Calculations on wurtzite MgTe with TM yield a volume of 33.2 Å³ per atom. Experimentally, it has a volume of 33.00 Å³/atom (diffraction).
Calculations on Nb3In (space group Pm-3n) (+0.5% biaxial strain in the (110) plane) with PBEsol yield a volume of 18.2 Å³ per atom. In the lab, unstrained Nb3In (Pm-3n) shows a volume of 18.64 Å³/atom (diffraction).
Calculations on zinc-blende Si$_{0.5}$Ge$_{0.5}$ (under 4.5 GPa) with r2SCAN yield a volume of 20.3 Å³ per atom.
With r2SCAN, we obtain for Ga$_4$NAs$_2$Sb (space group I-42m, no. 121) a volume of 20.4 Å³ per atom.
With r2SCAN, we obtain for Fe$_2$Co$_3$Mn (space group P4mm, no. 99) a volume of 11.8 Å³ per atom.
With PBEsol, we obtain for AlB2N2P (space group I-4m2) (+1.5% uniaxial strain along [001]) a volume of 9.4 Å³ per atom.
Calculations on RbO$_3$Cl (space group R3m, no. 160) with MACE-MPA-0 (machine-learned potential) (remark: doubtful: it relaxed to a cell whose proportions differ from the given one's by over 8%) yield a volume of 19.9 Å³ per atom. When RbO3Cl (R3m) is measured, the volume is 17.51 Å³/atom (diffraction).
With PET-OMAD-S+D3(BJ) (machine-learned potential), we obtain for YSc$_2$InN$_4$ (space group P4mm, no. 99) a volume of 12.1 Å³ per atom.